Calculated properties

Q: What does PBEsol give for weberite-type La3TaO7 (Cmcm, orthorhombic) (+0.5% uniaxial strain along [100])?
A: The cell volume per atom is 14.7 Å3/atom.

Q: What does rVV10 give for Cu2Bi2O2SSe (P4mm, tetragonal) (+2.4% uniaxial strain along [001])?
A: The cell volume per atom is 17.7 Å3/atom.

Q: What does HSE06 give for CdZn3S4 (P-4m2, tetragonal)?
A: The cell volume per atom is 21.2 Å3/atom.

Task: estimate the vdW-DF2 result for ZrCdGa2 (P4/mmm).
Answer: cell volume per atom 20.7 Å3/atom

Q: What does PBEsol give for Cu2GaAlO4 (P-3m1, trigonal)?
A: The cell volume per atom is 10.4 Å3/atom.

Q: What does PBEsol give for YScAu2Ga2 (P-3m1)?
A: The cell volume per atom is 19.1 Å3/atom.

Task: estimate the HSE06 result for BaOsO3 (Pm-3m, cubic) (at 16 GPa).
Answer: cell volume per atom 11.9 Å3/atom

Q: What does SG4 give for HfGaAl2 (P4/mmm)?
A: The cell volume per atom is 16.6 Å3/atom.

Task: estimate the rVV10 result for HfZrSe2Te2 (Pm, monoclinic).
Answer: cell volume per atom 28.6 Å3/atom

Q: What does HSE06 give for L12 TaCo3 (Pm-3m, cubic)?
A: The cell volume per atom is 11.5 Å3/atom.
Experimentally, it has a volume of 12.36 Å³/atom (diffraction).

Task: estimate the PBEsol result for BaI2 (P-62m).
Answer: cell volume per atom 40.0 Å3/atom
Experimentally, BaI2 (Pnma) has a volume of 42.18 Å³/atom (diffraction).

Task: estimate the HISS result for TiMo (I4/mmm).
Answer: cell volume per atom 15.8 Å3/atom

Q: What does PBEsol give for HfAu4Zn3 (P4/mmm, tetragonal)?
A: The cell volume per atom is 16.4 Å3/atom.

Task: estimate the HSE06 result for MgSiAs2 (Pna2_1, orthorhombic).
Answer: cell volume per atom 23.5 Å3/atom

Task: estimate the LDA result for YCO3F (P-62m, hexagonal).
Answer: cell volume per atom 10.3 Å3/atom

Task: estimate the HISS result for BaCaZnAs2 (Cmc2_1, orthorhombic).
Answer: cell volume per atom 26.7 Å3/atom

Task: estimate the PBEsol result for CuRh4Ti5 (P4/mmm, tetragonal).
Answer: cell volume per atom 14.4 Å3/atom

Task: estimate the PBEsol result for In4PAsSb2 (R3m, rhombohedral) (at 2 GPa).
Answer: cell volume per atom 29.5 Å3/atom

Q: What does HSE06 give for ZnAlBO4 (I-4, tetragonal)?
A: The cell volume per atom is 10.2 Å3/atom.

Q: What does PBEsol give for monoclinic Cu2GeS3 (Cc, monoclinic) (+0.75% biaxial strain in the (001) plane)?
A: The cell volume per atom is 18.1 Å3/atom.

Q: What does r2SCAN+D3(BJ)-ATM+SOC give for WPtAg (P4/nmm, tetragonal) (-1.2% biaxial strain in the (001) plane)?
A: The cell volume per atom is 15.7 Å3/atom.

Task: estimate the PET-OMat-S (machine-learned potential) result for Au2AgCuIn2 (P-4m2, tetragonal).
Answer: cell volume per atom 21.8 Å3/atom

Q: What does r2SCAN+D3(BJ) give for K2SrOsO6 (Fm-3m, cubic)?
A: The cell volume per atom is 15.5 Å3/atom.

Q: What does PBEsol+D3(BJ) give for Bi2Sb2SSeTe4 (Cm)?
A: The cell volume per atom is 28.8 Å3/atom.

Q: What does HISS give for Ga2Al2As3Sb (C2, monoclinic) (-3% biaxial strain in the (001) plane)?
A: The cell volume per atom is 23.1 Å3/atom.

Task: estimate the PBEsol result for Ca2MgNi2 (Immm, orthorhombic).
Answer: cell volume per atom 20.3 Å3/atom

Q: What does HSE06+D3 give for SiH3Br (Cmc2_1, orthorhombic) (at 4 GPa)?
A: The cell volume per atom is 13.7 Å3/atom.

Task: estimate the SevenNet-0 (machine-learned potential) result for PrInSe2 (Amm2, orthorhombic).
Answer: cell volume per atom 27.4 Å3/atom

Task: estimate the MS-PBEl result for LaCu2B2C (I4/mmm).
Answer: cell volume per atom 12.5 Å3/atom

Q: What does SOGGA give for Ti5S4 (I4/m, tetragonal)?
A: The cell volume per atom is 15.7 Å3/atom.

Q: What does PBEsol give for KAlTe2 (I4/mcm, tetragonal)?
A: The cell volume per atom is 31.1 Å3/atom.

Task: estimate the r²SCAN result for Mo2RhPt (Pmmm, orthorhombic).
Answer: cell volume per atom 14.9 Å3/atom